{"formula": "Rb₂Mo₃O₁₀", "sg": "C2/c, no. 15", "xc": "r²SCANh", "static k value": 7.6}
{"formula": "RbK₂TbV₂O₈", "sg": "P-3m1, no. 164", "xc": "r²SCAN", "static k value": 10.3}
{"formula": "Ba₃Lu₄O₉", "sg": "R3, no. 146", "xc": "r²SCAN+rVV10", "static k value": 25.6}
{"formula": "HgZn3S4", "sg": "Pmn21", "xc": "r²SCANh", "static k value": 10.0}
{"formula": "Sr₂BeSi₂O₇", "sg": "P-42₁m, no. 113", "xc": "r²SCAN", "static k value": 7.5}
{"formula": "perovskite MnVO3", "sg": "Pnma", "xc": "r²SCAN+U, with HSE06's ε∞", "static k value": 69.9}
{"formula": "scheelite-type HfGeO₄", "xc": "r²SCAN", "static k value": 16.2}
{"formula": "Ge₂TeS₂", "sg": "Cc, no. 9", "xc": "r²SCAN+rVV10", "static k value": 9.4}
{"formula": "BaGeSi₃O₉", "sg": "P-6c2, no. 188", "xc": "r²SCAN", "static k value": 7.9}
{"formula": "Cd₂Zn₂TeSe₃", "sg": "C2, no. 5", "xc": "r²SCANh", "static k value": 9.8}
{"formula": "Na2MgSnS4", "sg": "C2", "xc": "r²SCAN+rVV10", "static k value": 9.0}
{"formula": "Mg2Zn3SeS4", "sg": "I-4m2", "xc": "r²SCAN", "static k value": 7.8}
{"formula": "Li₄TeO₅", "sg": "P-1, no. 2", "xc": "r²SCANh", "static k value": 16.6}
{"formula": "CaAl2O4", "sg": "P21/m", "xc": "r²SCAN+rVV10", "static k value": 9.6}
{"formula": "MgCdSn₂P₄", "sg": "I-4, no. 82", "xc": "HSEsol", "static k value": 11.1}
{"formula": "BiTeO4", "sg": "Cc", "xc": "r²SCAN+rVV10", "static k value": 32.4, "lab value": "BiTeO4 (phase not stated): static permittivity = 39 (ceramic, microwave frequency, sintered in oxygen)"}
{"formula": "AgGaGeO₄", "sg": "R3c, no. 161", "xc": "r²SCAN", "static k value": 4.9}
{"formula": "Ag₂S", "sg": "Cmcm, no. 63", "xc": "r²SCAN+rVV10", "static k value": 17.4, "lab value": "Ag2S (P21/c): static permittivity = 10 (300 K)"}
{"formula": "K₂SrP₄O₁₂", "sg": "I-4, no. 82", "xc": "PBE0", "static k value": 6.4}
{"formula": "BiSbTeSe₂", "sg": "R3m, no. 160", "xc": "r²SCAN+rVV10", "static k value": 78.1, "lab value": "BiSbTeSe2 (alloy, R-3m): static permittivity = 200 (in the basal plane, Drude-Lorentz fit of far-infrared reflectivity)"}
{"formula": "calcium-ferrite-type CaGa₂O₄", "xc": "r²SCAN0", "static k value": 13.3, "lab value": "CaGa2O4 (phase not stated): static permittivity = 10.6 (ceramic, at microwave frequency, sintered at 1275 C)"}
{"formula": "KNdO₂", "sg": "R-3m, no. 166", "xc": "r²SCANh", "static k value": 15.4}
{"formula": "scheelite-type NdAsO₄", "xc": "r²SCAN", "static k value": 12.3}
{"formula": "Ca3PbSe4", "sg": "Pmmm", "xc": "HSEsol", "static k value": 19.0}